First-principles data

TlO₂H (Pnma, #62) | r²SCAN | calculated band gap Eg: 0.53 eV
PtAl35N36 (P3m1) | HSE | calculated band gap Eg: 1.91 eV
ordered CdSe₀.₈S₀.₂ (P3m1, #156) | G0W0 with spin-orbit coupling | calculated band gap Eg: 1.68 eV
IrRh₂Mg (Imm2, #44) | r²SCAN | calculated band gap Eg: 0.00 eV
BaSb₂S₄ (P2₁/c, #14) | HSE | calculated band gap Eg: 2.17 eV
WCs₂O₄ (Pnma, #62) | HSE | calculated band gap Eg: 6.56 eV
sulvanite-type VCu₃Te₄ | HSE | calculated band gap Eg: 1.10 eV
Cu₂MoO₇Se (P2₁/c, #14) | r2SCAN+U+rVV10 | calculated band gap Eg: 2.00 eV
FeSr₄O₆ (C2/c, #15) | HSE | calculated band gap Eg: 1.82 eV
Sr₂BaBr₆ (P3̄1m, #162) | HSE | calculated band gap Eg: 5.72 eV
SnGe₂₃O₄₈ (C2, #5) | r2SCANh | calculated band gap Eg: 5.07 eV
3R-AlAgO₂ | HSE | calculated band gap Eg: 2.83 eV [experiment: band gap 3.2 eV (3-layer polytype, powder, diffuse reflectance)]
SnPd₄As (P2₁/m, #11) | r²SCAN | calculated band gap Eg: 0.00 eV
Zn₁₅CdGe₁₆O₄₈ (R3, #146) | r2SCANh | calculated band gap Eg: 4.18 eV
Pt₂MnCa₂ (Immm, #71) | r²SCAN | calculated band gap Eg: 0.00 eV
hexagonal In₂ZnS₄ (P3̄m1, #164) | HSE | calculated band gap Eg: 1.00 eV [experiment: In2ZnS4 (layered): band gap 2.96 eV (77 K, E perpendicular to c, reflectivity)]
wurtzite-stannite CdLi₂GeS₄ | HSE | calculated band gap Eg: 3.47 eV [experiment: band gap 3.1 eV]
α-SnO | r²SCAN | calculated band gap Eg: 0.37 eV [experiment: band gap 0.7 eV]
Ni₂LiSe₂ (P3̄m1, #164) | r²SCAN | calculated band gap Eg: 0.00 eV
HgBiO₃ (R3, #146) | DD-RSH-CAM with spin-orbit coupling | calculated band gap Eg: 1.93 eV
AgCaSb (Pnma, #62) | r²SCAN | calculated band gap Eg: 0.20 eV
Ge2TeSe (R-3m) | HSE06+D3 | calculated band gap Eg: 0.30 eV
In₃Ir₂Y₃ (P6̄2m, #189) | r²SCAN | calculated band gap Eg: 0.00 eV
β-BiAsO₄ | HSE | calculated band gap Eg: 4.38 eV